Calculated properties

Ca3CdO in Pm-3m | r2SCAN+rVV10 | mean atomic volume 23 Å3/atom
Ni<sub>5</sub>Fe<sub>3</sub> in R-3m, no. 166, -1.6% equibiaxial strain in (0001) | PBEsol | mean atomic volume 10 Å3/atom
InLa<sub>4</sub>Te<sub>2</sub>S in I4/mmm, no. 139 | PET-OMat-S (machine-learned potential) | mean atomic volume 32 Å3/atom
WAlInS<sub>6</sub> in P-31c, no. 163 | r2SCAN | mean atomic volume 20 Å3/atom
PbMg<sub>6</sub>O<sub>8</sub> in Fm-3m, no. 225 | LDA | mean atomic volume 10 Å3/atom
Sr<sub>2</sub>CdO<sub>3</sub> in C2/m, no. 12 | MACE-MPA-0 (machine-learned potential) | mean atomic volume 16 Å3/atom
Sn<sub>2</sub>Rh<sub>3</sub>CoSc<sub>2</sub> in Fmmm, no. 69, ε_[100] = -1.5%, uniaxial | r2SCAN | mean atomic volume 16 Å3/atom
A7 phosphorus in R-3m, no. 166 | r2SCAN+D3(BJ) | mean atomic volume 15 Å3/atom [experiment: P (Cmce): volume = 19.03 Å³/atom (293 K, diffraction)]
SnIr<sub>7</sub> in Fm-3m, no. 225, ε_[110] = +1.6%, uniaxial | r2SCAN | mean atomic volume 15 Å3/atom
BiSn<sub>4</sub>Ga<sub>2</sub>As in Aem2, no. 39, +1.2% equibiaxial strain in (001) | PBEsol | mean atomic volume 31 Å3/atom
Mg3YLu2Rh2Au in Amm2 | PBEsol | mean atomic volume 20 Å3/atom
Sc2MnNi3 in Cmmm | PET-OMat-S (machine-learned potential) | mean atomic volume 15 Å3/atom
PtBa<sub>4</sub>P in P2/m, no. 10 | r2SCAN | mean atomic volume 49 Å3/atom
ReO3-type scandium fluoride | PET-OMAD-S (machine-learned potential) | mean atomic volume 16 Å3/atom [experiment: volume = 16.15 Å³/atom (300 K, diffraction)]
Li<sub>2</sub>BaSiS<sub>3</sub>Se in P1, no. 1 | SG4 | mean atomic volume 22 Å3/atom
PbAu<sub>3</sub>Mg<sub>4</sub> in R-3m, no. 166 | BLYP | mean atomic volume 21 Å3/atom
C<sub>16</sub>H<sub>30</sub>Si<sub>2</sub> in P-1, no. 2, under 1 GPa | HSE06+D3(BJ) | mean atomic volume 8 Å3/atom [experiment: C16H30Si2 (P-1) at ambient pressure: volume = 9.78 Å³/atom (178 K, diffraction)]
NiSi in Pmmm | r2SCAN | mean atomic volume 11 Å3/atom [experiment: NiSi (Pnma): volume = 12.09 Å³/atom (diffraction)]
In<sub>5</sub>N<sub>2</sub>PAs<sub>2</sub> in Imm2, no. 44 | PBEsol | mean atomic volume 22 Å3/atom
SiH4 in I-43m, -0.8% biaxial strain in the (111) plane | r2SCAN+D3(BJ) (remark: doubtful: two programs disagree under rVV10) | mean atomic volume 13 Å3/atom
Al<sub>4</sub>CaBaSe<sub>4</sub>Te<sub>4</sub> in C222, no. 21 | N12 | mean atomic volume 30 Å3/atom
Cr<sub>3</sub>B<sub>2</sub> in P4/mbm, no. 127 | MACE-MPA-0 (machine-learned potential) | mean atomic volume 9 Å3/atom
AgBr<sub>3</sub> in R-3m, no. 166 | PBEsol | mean atomic volume 30 Å3/atom
Mo<sub>3</sub>Ta<sub>5</sub> in P4/mmm, no. 123 | HISS | mean atomic volume 17 Å3/atom
Pd<sub>8</sub>Sc in I4/mmm, no. 139 | mBEEF | mean atomic volume 15 Å3/atom
hexagonal ditantalum nitride in P-31m, no. 162, +0.75% equibiaxial strain in (0001) | PET-OMat-S (machine-learned potential) | mean atomic volume 14 Å3/atom
Ni<sub>4</sub>Rh<sub>5</sub> in C2/m, no. 12 | PBEsol | mean atomic volume 12 Å3/atom
BiInZr<sub>4</sub> in Cmmm, no. 65 | MACE-MPA-0 (machine-learned potential) | mean atomic volume 23 Å3/atom
AgK<sub>5</sub>O<sub>2</sub>Se in P4/mmm, no. 123 | r2SCAN+rVV10 | mean atomic volume 28 Å3/atom
α-magnesium pyrovanadate, ε_[010] = -3%, uniaxial | N12 | mean atomic volume 11 Å3/atom [experiment: unstrained Mg2V2O7 (P21/c): volume = 11.74 Å³/atom (diffraction)]
InSc<sub>4</sub>YN<sub>6</sub> in P3m1, no. 156 | MACE-MPA-0 (machine-learned potential) | mean atomic volume 12 Å3/atom
Ag<sub>3</sub>Rh<sub>2</sub>Sc<sub>3</sub> in P-62m, no. 189 | SevenNet-l3i5 (machine-learned potential) | mean atomic volume 19 Å3/atom